Calculated properties

Formula	Symmetry	Case	Method	Remark	Atomic volume [Å³ per atom]	observed
GeBiSb3S7	P3m1	-	r²SCAN+rVV10	-	23.9	-
CuYCl4	P2/m	-	PBE+D3(BJ)	-	24.0	-
cubic TiH₂	-	at p = 4.5 GPa	MACE-MPA-0 (machine-learned potential)	-	6.9	TiH2 (Fm-3m) at ambient pressure: volume 7.25 Å³/atom (diffraction)
CaF2-type NiSi₂	-	-	DFT-PBE	-	13.4	volume 13.17 Å³/atom (diffraction)
tantalum lead selenide (TaPbSe₂)	P-6m2	at p = 2 GPa	DFT-PBEsol	-	23.1	TaPbSe2 (P-6m2) at ambient pressure: volume 23.96 Å³/atom (diffraction)
MoReS₂Te₂	P-6m2	at p = 1.5 GPa	rev-vdW-DF2	-	21.3	-
antiperovskite Y3TlC	Pm-3m	-	DFT (LDA)	-	22.5	-
TaAl2	Fm-3m	-	DFT (r2SCAN)	-	20.3	-
HfTi3O8	Cmmm	-	DFT-PBE	-	11.2	-
Cd2HgS2Te	P3m1	-	PBE+D3(BJ)	-	28.3	-
tetragonal LaOF	P4/nmm	-	PBE+D3	-	16.2	volume 16.32 Å³/atom (diffraction)
nickel silicide (NiSi)	Fm-3m	-	PET-OMat-S (machine-learned potential)	-	13.3	NiSi (Pnma): volume 12.15 Å³/atom (diffraction)
lead hafnium oxide (PbHfO₃)	Cm	-	SevenNet-l3i5 (machine-learned potential)	-	14.6	PbHfO3 (Pbam): volume 14.10 Å³/atom (100 K, diffraction)
Eu2Cd2SiP	Pmmn	-	PBE+U	-	25.2	-
Cs2CuGaCl6	Fm-3m	-	DFT-PBEsol	-	24.2	-
fcc Fe	Fm-3m	-	CHGNet 0.3.0 (machine-learned potential)	not the ground state	10.7	volume 11.89 Å³/atom (diffraction)
Mg₂AgCd intermetallic	Fm-3m	[111] axis strained uniaxially by +1%	DFT (LDA)	-	18.3	-
AuLi₃ intermetallic	P4/mmm	-	DFT-PBEsol	-	19.2	AuLi3 (Fm-3m): volume 15.64 Å³/atom (diffraction)
gallium aluminum phosphide (Ga₂AlP₃)	P3m1	-	DFT-PBE	-	21.2	-
Sr₃Si₂Sb₄	C2/c	-	DFT-PBEsol	-	31.6	-
lanthanum palladium silicide (LaPd₂Si₂)	I4/mmm	-	CHGNet 0.3.0 (machine-learned potential)	-	18.5	-
TiGeO4	Cmmm	-1% biaxial strain in the (100) plane	PBE+U	-	10.3	-
InGaAl2N4	Cm	-	DFT (LDA)	-	11.7	-
Cu	Fm-3m	-	LAK	-	12.2	volume 11.81 Å³/atom (diffraction)